In$_2$GaTe$_3$ (I4/mmm, No. 139)
functional: GGA-PBEsol
elastic tensor component C$_{33}$: 105.3 GPa
elastic tensor component C$_{44}$: 15.14 GPa
Poisson's ratio ν$_H$ in the Hill approximation: 0.325
polycrystalline P-wave velocity: 3.383 km s⁻¹
polycrystalline transverse sound velocity: 1.724 km s⁻¹
Θ$_D$ (elastic): 190.5 K

Nb$_4$GeC$_2$Sb (P$\bar{6}$m2, No. 187)
functional: GGA-PBEsol
elastic tensor component C$_{33}$: 279.8 GPa
elastic tensor component C$_{44}$: 133.9 GPa
Poisson's ratio ν$_H$ in the Hill approximation: 0.295
polycrystalline P-wave velocity: 6.199 km s⁻¹
polycrystalline transverse sound velocity: 3.341 km s⁻¹
Θ$_D$ (elastic): 452.2 K

SrIr2SnSb (P4/nmm)
functional: GGA-PBEsol
elastic tensor component C$_{33}$: 196.3 GPa
elastic tensor component C$_{44}$: 44.26 GPa
Poisson's ratio ν$_H$ in the Hill approximation: 0.356

Zr$_2$Rh$_2$Au (P4/mbm, No. 127)
functional: GGA-PBEsol
elastic tensor component C$_{33}$: 205.0 GPa
elastic tensor component C$_{44}$: 65.23 GPa
Poisson's ratio ν$_H$ in the Hill approximation: 0.369
polycrystalline P-wave velocity: 4.657 km s⁻¹
polycrystalline transverse sound velocity: 2.122 km s⁻¹
Θ$_D$ (elastic): 274.2 K

Ag$_2$CuInS$_4$ (I$\bar{4}$, No. 82)
functional: GGA-PBEsol
elastic tensor component C$_{33}$: 78.71 GPa
elastic tensor component C$_{44}$: 18.50 GPa
Poisson's ratio ν$_H$ in the Hill approximation: 0.421

trigonal BaSi2 (P-3m1)
functional: r2SCAN meta-GGA
elastic tensor component C$_{33}$: 83.52 GPa
elastic tensor component C$_{44}$: 51.20 GPa
Poisson's ratio ν$_H$ in the Hill approximation: 0.195
polycrystalline P-wave velocity: 5.122 km s⁻¹
polycrystalline transverse sound velocity: 3.153 km s⁻¹
Θ$_D$ (elastic): 351.7 K
experiment: BaSi2 (Pnma): longitudinal speed of sound 4.1 km/s (measured sound velocity), Debye temperature 260 K

TiCo4Ge6 (I-42m)
functional: GGA-PBEsol
elastic tensor component C$_{33}$: 268.1 GPa
elastic tensor component C$_{44}$: 75.63 GPa
Poisson's ratio ν$_H$ in the Hill approximation: 0.318
polycrystalline P-wave velocity: 5.651 km s⁻¹
polycrystalline transverse sound velocity: 2.920 km s⁻¹
Θ$_D$ (elastic): 402.0 K

Ti2Ta2AlC3 (P3m1)
functional: GGA-PBEsol
elastic tensor component C$_{33}$: 365.2 GPa
elastic tensor component C$_{44}$: 167.9 GPa
Poisson's ratio ν$_H$ in the Hill approximation: 0.202